Calculated properties

MN12-L predicts that rhombohedral Ba₂BiTaO₆ ((10-10)-plane biaxial strain: -1%) (remark: doubtful: the cells may differ in a second way, such as a distortion that only some of them made, so their differences needn't come from the stated change) has a computed band gap E_g of 2.91 eV. When Ba2BiTaO6 (R-3) is measured, the band gap is 3.2 eV (film, 40 nm, optical absorption).
SCAN+rVV10 predicts that VCr₂ (I4/mmm, no. 139) has an electronic DOS in a window of about ±0.2 eV centered on the Fermi energy of 0.466 states/eV per atom and an average v_F of 5.620 10⁵ m/s.
DFT (PBEsol) predicts that Hg₂Zn₄SeTe₅ (P3m1, no. 156) has a lowest optical-branch frequency at the BZ center (negative for an imaginary mode) of 18.57 cm-1.
SevenNet-0 (machine-learned potential) predicts that RhIn₂ (P4/mmm, no. 123) has a Voigt–Reuss–Hill shear modulus of 18.01 GPa, an E_VRH of 50.67 GPa, a second-order elastic constant C11 of 132.2 GPa, a second-order elastic constant C12 of 60.65 GPa, a second-order elastic constant C13 of 76.99 GPa and a second-order elastic constant C33 of 120.5 GPa.
r2SCAN meta-GGA gives Mg2Sc2Co (I4/mmm) a V/N of 20.3 Å3/atom.
HSE06 hybrid DFT gives Rb₃TeH (Pm-3m, no. 221) a computed smallest valence-to-conduction band gap at the same k-point of 3.409 eV.
r2SCAN meta-GGA gives La₂Pt₂Hg (Immm, no. 71) (lattice fixed to that of La₂Pt₂Zn) (remark: without LO-TO splitting) a highest optical phonon frequency at Γ of 163 cm-1.
r²SCAN+D3(BJ) gives YVOSe₂ (C2/m, no. 12) (under 10 GPa pressure) an electronic DOS in a window of about ±0.2 eV centered on the Fermi energy of 0.111 states/eV per atom, a spin polarisation in the vicinity of the Fermi level of 82.08 % and a largest local spin magnetic moment μ_spin of 1.857 μ_B.
MGGAC predicts that Li₂CdGeSe₄ (I-42m, no. 121) has a conduction-band effective mass of 0.44 m_0.
WC predicts that ScTe (P6₃/mmc, no. 194) ((0001)-plane biaxial strain: +1.6%) (remark: without LO-TO splitting) has a highest optical phonon frequency at Γ of 227 cm-1.
r2SCAN meta-GGA gives HfSn₃Zr₄O₂ (Fmmm, no. 69) a computed band gap E_g of 0.00 eV.
DFT (PBEsol) predicts that IrB (Cmcm) has a V/N of 11.1 Å3/atom.
DFT (PBEsol) predicts that La₆AsP₃Se₂ (C2, no. 5) has an electronic DOS in a window of about ±0.4 eV centered on the Fermi energy of 0.339 states/eV per atom, a highest phonon frequency at q = 0 for the cell used in the calculation of 255.0 cm-1 and a mixing energy relative to La₃As₂Se and La₃P₂Se in the Immm structure of 0.922 meV per atom.
PET-OMAD-S+D3(BJ) (machine-learned potential) gives Sn₄TiS₄Se₆ (P3m1, no. 156) a lowest optical-branch frequency at the BZ center (negative for an imaginary mode) of 18.47 cm-1.
optB88-vdW predicts that wolframite-type ScTaO₄ (P2/c, no. 13) has a computed smallest valence-to-conduction band gap at the same k-point of 4.157 eV.
DFT (PBEsol) gives ScCuAu3Sn (R3m) (remark: doubtful: the cell and its end members may not have kept one structure) a mixing energy relative to ScCu₄Sn and ScAu₄Sn in the F-43m structure of -31.49 meV per atom.
HSE06 hybrid DFT gives CsKBr₂ (R-3m, no. 166) (under 3 GPa pressure) a computed smallest valence-to-conduction band gap at the same k-point of 5.839 eV.
OFR2 gives Fe₂Co (I4/mmm, no. 139) (under 4 GPa pressure) a computed band gap E_g of 0.00 eV.
WC gives CuAl (P4/mmm, no. 123) an electronic DOS in a window of about ±0.2 eV centered on the Fermi energy of 0.276 states/eV per atom and an average v_F of 9.681 10⁵ m/s.
DFT (PBEsol) predicts that TaAu₅ (C2/m, no. 12) ((001)-plane biaxial strain: -1.5%) (remark: without LO-TO splitting) has a highest optical phonon frequency at Γ of 166 cm-1.
r²SCAN+D3(BJ) predicts that V₃S₂ (I4/mmm, no. 139) has an a of 3.074 Å, a c-axis lattice parameter of 15.10 Å, a calculated density of 5.048 g/cm^3 and an average nearest-neighbor distance of 2.392 Å.
r2SCAN meta-GGA predicts that RbScTe₂ (P6₃/mmc, no. 194) has a directional harmonic mean hole mass ⟨1/m_h*⟩⁻¹ of 0.368 m_0.
vdW-DF-cx predicts that Nb₄InC₂Se (P-6m2, no. 187) has an electronic DOS in a window of about ±0.2 eV centered on the Fermi energy of 0.415 states/eV per atom.
PET-OMat-S+D3(BJ) (machine-learned potential) gives RbTaSI₄ (C2, no. 5) a V/N of 36.4 Å3/atom.